Simulation summary

MACE-MPA-0 (machine-learned potential) run on Nb₄CoNi₃Si₄ in Pm, no. 6 finished: average volume per atom = 13.6 A^3/atom
SevenNet-0 (machine-learned potential) run on Ta₂TiWN₂ in P2₁/m, no. 11 finished: average volume per atom = 12.7 A^3/atom
r²SCAN run on Cr2MoVN4 in P-6m2, -2.25% biaxial strain in the (0001) plane finished: average volume per atom = 8.4 A^3/atom
PET-OMat-S (machine-learned potential) run on tetragonal Mo₅Si₃, +1.5% uniaxial strain parallel to [110] finished: average volume per atom = 14.5 A^3/atom [measured: unstrained Mo5Si3 (I4/mcm): volume 14.17 Å³/atom (diffraction)]
LDA run on SO₃ in Cmcm, no. 63 (remark: doubtful: it relaxed to a cell whose proportions differ from the given one's by over 8%) finished: average volume per atom = 16.0 A^3/atom [measured: SO3 (Pna21): volume 14.49 Å³/atom (diffraction)]
PBEsol run on MgZn₆Te₇ in R3m, no. 160 finished: average volume per atom = 28.7 A^3/atom
mBEEF run on BaOsN₃ in Pmc2₁, no. 26 finished: average volume per atom = 19.5 A^3/atom
MACE-MPA-0 (machine-learned potential) run on Co4Cu in I4/m finished: average volume per atom = 11.1 A^3/atom
LDA run on GaSCl in Amm2, no. 38, biaxial ε_∥ = +1.5%, (001) plane (remark: doubtful: it relaxed to a cell whose proportions differ from the given one's by over 8%) finished: average volume per atom = 23.8 A^3/atom
PBEsol run on Ru₂CoPtNi₂ in P4mm, no. 99 finished: average volume per atom = 12.2 A^3/atom
PET-OMat-S (machine-learned potential) run on CsTlRuBr6 in I-4m2 finished: average volume per atom = 34.2 A^3/atom
AM05 run on CaC2 in I4/mmm, +4.5% biaxial strain in the (001) plane finished: average volume per atom = 17.0 A^3/atom [measured: unstrained CaC2 (P-1): volume 16.32 Å³/atom (diffraction)]
r²SCAN run on HgCdSSe in P3m1, no. 156 finished: average volume per atom = 27.6 A^3/atom
rigid-ion Morse (force field) run on post-perovskite Fe₂O₃ in Cmcm, no. 63, biaxial ε_∥ = +2.4%, (010) plane finished: average volume per atom = 9.2 A^3/atom [measured: unstrained Fe2O3 (R-3c): volume 10.06 Å³/atom (diffraction)]
mBEEF run on Ba2CaScTi2O9 in P-3m1 finished: average volume per atom = 13.1 A^3/atom
SCAN run on chalcopyrite CuBSe₂, under 12 GPa pressure finished: average volume per atom = 15.2 A^3/atom
SevenNet-l3i5 (machine-learned potential) run on CdMg₇S₆Se₂ in P3m1, no. 156 finished: average volume per atom = 24.4 A^3/atom
OFR2 run on La₃Au₂ in I4/mmm, no. 139 finished: average volume per atom = 27.6 A^3/atom
PET-OMAD-S (machine-learned potential) run on WN in P63mc finished: average volume per atom = 11.5 A^3/atom [measured: WN (P-6m2): volume 10.23 Å³/atom (diffraction)]
MACE-MPA-0 (machine-learned potential) run on TiSiC₂ in P6₃mc, no. 186, +1.5% uniaxial strain parallel to [112̄0] finished: average volume per atom = 11.9 A^3/atom
LDA run on TaMoCo₃Cu in R3m, no. 160 (remark: doubtful) finished: average volume per atom = 11.8 A^3/atom
PET-OMat-S (machine-learned potential) run on Co₃AgCu₃ in Imm2, no. 44 finished: average volume per atom = 12.3 A^3/atom
PBEsol run on Fe2Ir5 in Immm (remark: not the ground state) finished: average volume per atom = 13.2 A^3/atom
PET-OMAD-S (machine-learned potential) run on Hf₃NbCN₃ in Amm2, no. 38, biaxial ε_∥ = -1%, (001) plane finished: average volume per atom = 11.2 A^3/atom
PET-MAD-S 1.6 (machine-learned potential) run on Nb2TiTa2C5 in R3m finished: average volume per atom = 11.0 A^3/atom
r2SCAN+rVV10 run on V2O5 in I4/mmm finished: average volume per atom = 11.6 A^3/atom [measured: V2O5 (Pmmn): volume 12.91 Å³/atom (diffraction)]
HSE06 run on Ti₂FeIr₂PdTl₂ in P4̄m2, no. 115 finished: average volume per atom = 15.7 A^3/atom
r²SCAN run on Ga₄NAs₂Sb in R3m, no. 160 finished: average volume per atom = 21.3 A^3/atom
SCAN+rVV10 run on rhombohedral KNbO₃ in R3m, no. 160 finished: average volume per atom = 12.9 A^3/atom [measured: KNbO3 (P4mm): volume 12.98 Å³/atom (diffraction)]
vdW-DF-cx run on SrAu₃Ni₂ in P6/mmm, no. 191 finished: average volume per atom = 18.4 A^3/atom
PBEsol run on Co3PtPd in R3m, no spin finished: average volume per atom = 12.1 A^3/atom
r²SCAN run on CuAlSSe in I2₁2₁2₁, no. 24, biaxial ε_∥ = +2%, (010) plane finished: average volume per atom = 20.2 A^3/atom